Calculated properties

Calculations on InZnAsSe (R3m) with GGA-PBEsol yield a V/N of 26 A^3/atom. With SevenNet-0 (machine-learned potential), we obtain for Ni2PtMn (I-4m2) (remark: not the ground state) a shear modulus (VRH average) of 34.43 GPa, a modulus of elasticity (Hill average) of 94.81 GPa, an elastic modulus C11 of 156.8 GPa, an elastic modulus C12 of 103.5 GPa, an elastic modulus C13 of 117.6 GPa and an elastic modulus C33 of 170.5 GPa. With r²SCAN, we obtain for AlCuNiHf (P-3m1) a theoretical electronic band gap of 0.0 eV. With TPSS, we obtain for Ti3Si (Pmmn) a formation energy of -0.5 eV per atom. Calculations on NiCoZr2Ge2 (Pmc21) (1 + 1 superlattice) with HSE yield a V/N of 15 A^3/atom. Calculations on RuOsN4 (Pmn21) (2 + 2 superlattice) with GGA-PBEsol yield a V/N of 9 A^3/atom. With GGA-PBEsol, we obtain for BiGaInCoLa (Pmmm) (1 + 1 superlattice) a V/N of 23 A^3/atom. With SevenNet-l3i5 (machine-learned potential), we obtain for Zn2Au2LuMg (P-3m1) an elastic modulus C44 of 11.74 GPa, a highest Γ-point phonon frequency of the simulation cell of 219.0 cm-1, an isotropic Poisson ratio (VRH) of 0.401, a polycrystalline P-wave velocity of 3.150 km s⁻¹, a shear sound speed (polycrystalline) of 1.278 km s⁻¹ and an elastic-constant Debye temperature TD of 161.2 K. Calculations on Pb3NBi (P63/mmc) with DFT-LDA (remark: doubtful: it includes the strain energy of another functional's geometry) yield a formation energy of 0.2 eV per atom. Calculations on MoWB2O8 (P-4) (2 + 2 superlattice) with GGA-PBEsol yield a V/N of 16 A^3/atom. With TM, we obtain for TiCu3 (Pmmn) (remark: doubtful: it includes the strain energy of another functional's geometry) a formation energy of -0.1 eV per atom. Calculations on AlScZr (P3m1) (2 + 2 superlattice) with rVV10 yield a theoretical electronic band gap of 0.0 eV. With r²SCAN, we obtain for ordered RuSi0.5Ge0.5 (R-3m) (2 + 2 superlattice) an electronic density of states near the Fermi level (within about 0.4 eV) of 0.174 states/eV per atom. Calculations on Ba3STeSe (P2/c) (2 + 2 superlattice) with r²SCAN yield a V/N of 38 A^3/atom. With TASK, we obtain for a 2D slab of ZnSnS2 (two layers, turned 180°, S over S) an electronic density of states near the Fermi level (within about 0.2 eV) of 0.219 states/eV per atom. Calculations on Ti2Zr2TeSSe6 (Pm) (1 + 1 superlattice) with r2SCAN+D3(BJ) yield a formation energy of -1.4 eV per atom. Calculations on Fr2PtH2 (I4/mmm) with HSE yield a formation energy of -0.3 eV per atom. With r²SCAN, we obtain for ZnFeZr2 (P4/mmm) a formation energy of -0.2 eV per atom. Calculations on ZrNbMo2SiGe (Pm) (1 + 1 superlattice) with r2SCAN+D3(BJ)-ATM yield an electronic density of states near the Fermi level (within about 0.4 eV) of 0.567 states/eV per atom. Calculations on CaLaCu2Si4 (Amm2) with DFT-LDA yield an electronic density of states near the Fermi level (within about 0.4 eV) of 0.324 states/eV per atom. Calculations on AuCuTi (P6/mmm) (2 + 2 superlattice) with SCAN+rVV10 yield a formation energy of -0.3 eV per atom. With GGA-PBEsol, we obtain for Ga2Al2PAs3 (Pmm2) (remark: doubtful) a CBM effective mass of 0.16 mₑ. When WMnO4 (P2/c) is measured, the volume is 11.53 Å³/atom (diffraction). With MACE-MPA-0 (machine-learned potential), we obtain for WMnO4 (Cmcm) (remark: not the ground state) a V/N of 16 A^3/atom. With rVV10, we obtain for alpha-PtO2 (P-3m1) a direction-averaged hole mass mh (harmonic mean) of 2.277 mₑ.